First-principles data

compound	space group	method	remark	energy of formation [eV per atom]	observed
Na₂PbSnCl₆	R3, No. 146	PET-MAD-S 1.6 (machine-learned potential)	-	-1.59	-
Pt₃Au₂	P3̄m1, No. 164	AM05	doubtful: it includes the strain energy of another functional's geometry	0.06	-
Au₃NbSe₃Te	R3m, No. 160	revTPSS	doubtful: it includes the strain energy of another functional's geometry	-0.22	-
Ca₂AuO₂Cl	R3̄m, No. 166	DFT (PBEsol)	-	-2.20	-
Nb3WCN2	Imm2	hybrid DFT (HSE06)	-	-0.75	-
ordered Mg₀.₅Cd₀.₂₅Zn₀.₂₅Se₀.₂₅S₀.₇₅	Cm, No. 8	DFT (PBEsol)	-	-1.02	-
Zn3As2O8	P-1	DFT (LDA)	doubtful: it includes the strain energy of another functional's geometry	-1.49	-
Al₃TaO₇	C222₁, No. 20	DFT (r2SCAN)	-	-2.82	-
Mg₂Rh₄GaSi	P4/mmm, No. 123	r2SCAN+rVV10	doubtful: it includes the strain energy of another functional's geometry	-0.80	-
Ti₂InB₆	R3̄m, No. 166	PET-OMat-S (machine-learned potential)	-	-0.33	-
Ni₃Sb	P6₃/mmc, No. 194	DFT (LDA)	-	-0.19	Ni3Sb (δ, Pmmn): formation enthalpy -75.3 kJ/mol
Ti₅Rh	P4/mmm, No. 123	DFT (LDA)	doubtful: it includes the strain energy of another functional's geometry	-0.26	-
Sr₂GaAuN	P4/mmm, No. 123	DFT (LDA)	-	-0.61	-
ordered Rb₀.₂K₀.₈F	C2/m, No. 12	PET-MAD-S 1.6 (machine-learned potential)	-	-2.95	-
ordered Si₀.₅Ge₀.₃Sn₀.₂	R3m, No. 160	DFT (r2SCAN)	-	0.10	-
ScPt₂Cd	I4̄m2, No. 119	DFT (PBEsol)	-	-0.83	-
Sr₂RuZnO₆	C2/m, No. 12	hybrid DFT (HSE06)	-	-1.83	-
Na₃In₃SeS₅	P31m, No. 157	DFT (r2SCAN)	-	-1.08	-
Pt3Mg2Cu	P-3m1	DFT (r2SCAN)	-	-0.44	-
BaLa₂Au	P4mm, No. 99	WC	-	-0.33	-
ordered Mg₀.₂₅Cd₀.₂₅Zn₀.₅Se	P3m1, No. 156	DFT (r2SCAN)	-	-0.96	-
Co2RhAl3	P4/mmm	AM05	-	-0.77	-
InB₃Sb₂As₂	Amm2, No. 38	hybrid DFT (HSE06)	-	0.37	-
Ta2ZrMoP4	P3m1	DFT (PBEsol)	-	-1.02	-
ordered Mg₀.₂₅Hg₀.₇₅S₀.₅Te₀.₅	R3m, No. 160	DFT (r2SCAN)	-	-0.39	-
Pt₃Al	P6̄m2, No. 187	MACE-MPA-0 (machine-learned potential)	-	-0.52	Pt3Al (P4/mbm): formation enthalpy -280 kJ/mol (quoted from the de Boer 1988 and Pretorius 1991 compilations)
Lu₃ScC₂F₄	Cm, No. 8	SevenNet-l3i5+D3(BJ) (machine-learned potential)	-	-2.51	-
IrCuSn₄	P4/mmm, No. 123	MS-B86bl	-	-0.17	-
Hg₃Mg₃S₅Te	P3m1, No. 156	hybrid DFT (HSE06)	-	-0.87	-
CuBS₂	I4̄2d, No. 122	PET-OMAD-S (machine-learned potential)	-	-0.43	-
thortveitite-type In₂Si₂O₇	-	PBEsol+D3(BJ)	doubtful: it includes the strain energy of another functional's geometry	-2.39	-
KAuSe	Cmcm, No. 63	WC	doubtful: it includes the strain energy of another functional's geometry	-0.67	-